hexagonal La2O3 (P-3m1): calculated and measured properties

Lattice constant a
- calculated, LDA: 3.883 Å
- calculated, optB88-vdW: 3.937 Å
- calculated, r²SCAN: 3.935 Å
- calculated, PBE: 3.938 Å
- calculated, HSE06: 3.919 Å
- calculated, revPBE: 3.957 Å
- calculated, vdW-DF2: 4.003 Å
- calculated, HSEsol: 3.897 Å
- calculated, PBE0: 3.921 Å
- calculated, MS2: 3.916 Å
- calculated, r2SCAN0: 3.921 Å
- calculated, vdW-DF3-opt2: 3.924 Å
- calculated, PBEsol: 3.905 Å
- calculated, BEEF-vdW: 3.951 Å
- lab: 3.945 Å (hexagonal)
- lab: 3.937 Å (P-3m1 lanthanum oxide, powder XRD)

Density
- calculated, HSE06: 6.625 g/cm³
- calculated, SCAN: 6.64 g/cm³
- calculated, BEEF-vdW: 6.42 g/cm³
- calculated, derived from the RPA on the volume (on PBEsol's orbitals): 6.59 g/cm³
- calculated, r2SCAN+rVV10: 6.66 g/cm³
- calculated, r2SCAN+U: 6.58 g/cm³
- calculated, r²SCAN: 6.58 g/cm³
- calculated, r2SCANh: 6.61 g/cm³
- calculated, PBE: 6.517 g/cm³
- calculated, PBE0: 6.62 g/cm³
- calculated, PBEsol: 6.788 g/cm³
- lab: 6.51 g/cm³ (hexagonal, X-ray)
- lab: 6.58 g/cm³
- lab: 6.57 g/cm³ (hexagonal, theoretical density)
- lab: 6.565 g/cm³ (hexagonal)

Lattice constant c
- calculated, optB88-vdW: 6.131 Å
- calculated, AM05: 6.064 Å
- calculated, HSE06+D3: 6.009 Å
- calculated, r²SCAN: 6.12 Å
- calculated, r2SCAN+D3: 6.084 Å
- calculated, PBEsol: 6.036 Å
- calculated, r2SCAN+D4: 6.097 Å
- calculated, HSE06: 6.139 Å
- calculated, HSEsol: 6.047 Å
- calculated, RPBE: 6.289 Å
- calculated, PBE: 6.182 Å
- calculated, PBE0: 6.137 Å
- calculated, vdW-DF2: 6.357 Å
- calculated, LDA: 5.95 Å
- lab: 6.142 Å (hexagonal)
- lab: 6.11 Å (La2O3 type (D5_2))
- lab: 6.12 Å (hexagonal La2O3 type, X-ray diffraction)
- lab: 6.13 Å (hexagonal)

Band gap
- calculated, DD-r2SCANH+SOC: 6.04 eV
- calculated, GW (G₀W₀@r2SCAN): 5.68 eV
- calculated, GW (G₀W₀@PBE): 5.40 eV
- calculated, r2SCAN0: 6.27 eV
- calculated, PBEsol+D3: 3.80 eV
- calculated, GW (G₀W₀@HSE06): 5.74 eV
- calculated, r²SCAN: 4.24 eV
- calculated, GW (G₀W₀@PBEsol): 5.41 eV
- calculated, r2SCAN+D3: 4.23 eV
- calculated, HSE06: 5.29 eV
- calculated, DD-RSH-CAM+SOC: 6.36 eV
- calculated, mBJ: 4.64 eV
- calculated, LDA: 3.73 eV
- calculated, PBE: 3.86 eV
- lab: 6.0 eV
- lab: 5.7 eV
- lab: 5.4 eV

Debye temperature
- calculated, SevenNet-l3i5 (machine-learned potential): 290.8 K
- calculated, HSE06: 330.1 K
- calculated, MACE-MPA-0 (machine-learned potential): 297.3 K
- calculated, PBEsol: 337.9 K
- calculated, PET-OMat-S (machine-learned potential): 309.3 K
- calculated, AM05: 359.1 K
- calculated, PBE: 311.9 K
- calculated, CHGNet 0.3.0 (machine-learned potential): 216.5 K
- calculated, PET-MAD-S 1.6 (machine-learned potential): 285.6 K
- calculated, HISS: 347.4 K
- calculated, r²SCAN: 335 K
- lab: 433 K

Static dielectric constant
- calculated, revPBE: 34.92
- calculated, PBE+D3(BJ)-ATM: 27.64
- calculated, r2SCAN+D3(BJ): 24.86
- calculated, r2SCANh: 25.1
- calculated, PBE: 30.64
- calculated, r2SCAN+D4: 25.42
- calculated, HSE06: 26.4
- calculated, PBEsol+D3(BJ): 23.69
- calculated, r²SCAN: 26.1
- calculated, LDA: 24.08
- calculated, PBEsol: 26.19
- lab: 30 (approximate value)